{"compound": "Ta2NbIr3Ga3", "space_group": "Amm2", "system": "Amm2-type order, 0% pairs of dissimilar atoms", "method": "r²SCAN", "atomic volume [Å³/atom]": 15.5}
{"compound": "chalcopyrite CuAlSe2", "method": "r²SCAN", "atomic volume [Å³/atom]": 21.6, "experiment": "volume = 21.54 Å³/atom (diffraction)"}
{"compound": "CuGa2PS2", "space_group": "I-4m2", "method": "HSE06", "calculated band-gap energy [eV]": 1.64}
{"compound": "Ga4As3P", "space_group": "P-43m", "method": "HSE06", "calculated band-gap energy [eV]": 1.65, "experiment": "Ga4As3P (alloy, F-43m): band gap = 1.72 eV (film, photoluminescence)"}
{"compound": "SrPd5", "space_group": "F-43m", "method": "PET-OMat-S (machine-learned potential)", "bulk modulus [GPa]": 104}
{"compound": "TiCo4Pt", "space_group": "F-43m", "method": "vdW-DF-C09", "remark": "doubtful: it includes the strain energy of another functional's geometry", "formation energy per atom [eV/atom]": -0.29}
{"compound": "SrZnC2O6", "space_group": "R-3", "method": "r²SCAN", "harmonic mean of the directional hole effective masses [mₑ]": 2.710}
{"compound": "Au5Zn4Ge", "space_group": "P4/mmm", "system": "pressure: 8 GPa", "method": "LDA", "DOS near EF (about ±0.2 eV) [states/eV per atom]": 0.214}
{"compound": "PdIn2", "space_group": "Fm-3m", "method": "LDA", "DOS near EF (about ±0.2 eV) [states/eV per atom]": 0.385, "average vF [10⁵ m/s]": 11.34}
{"compound": "C16H12N8S2", "space_group": "P-1", "method": "HSE06+D3", "unit-cell edge length a [angstrom]": 5.439, "unit-cell parameter b [angstrom]": 7.800, "lattice parameter c [angstrom]": 9.751, "D_calc [g cm⁻³]": 1.583, "mean distance to the closest neighbouring atom [angstrom]": 1.186}
{"compound": "Ba2ScMoO6", "space_group": "C2/m", "system": "at the lattice parameters of Ca2ScMoO6", "method": "GGA-PBEsol", "mean distance to the closest neighbouring atom [angstrom]": 2.082, "avg. NN distance at the Ba site (5 neighbors) [angstrom]": 2.755}
{"compound": "Ru3Ge4", "space_group": "R-3m", "method": "r2SCAN-L", "remark": "doubtful: the average over energy may be far from the value at the Fermi level itself, and can even change the other way", "DOS near EF (about ±0.2 eV) [states/eV per atom]": 0.524}
{"compound": "Zr4B2SbS", "space_group": "P-6m2", "method": "HSE06", "calculated band-gap energy [eV]": 0.00}
{"compound": "C5FeO5", "space_group": "C2/c", "system": "pressure: 1.5 GPa", "method": "PET-OMat-S+D3(BJ) (machine-learned potential)", "atomic volume [Å³/atom]": 14.0, "experiment": "C5FeO5 (C2/c) at ambient pressure: volume = 16.01 Å³/atom (diffraction)"}
{"compound": "CdHfN2", "space_group": "I41/amd", "method": "r²SCAN", "atomic volume [Å³/atom]": 12.7}
{"compound": "Ni2ZnSi2", "space_group": "C2/m", "method": "RPA@r2SCAN", "formation energy per atom [eV/atom]": -0.20}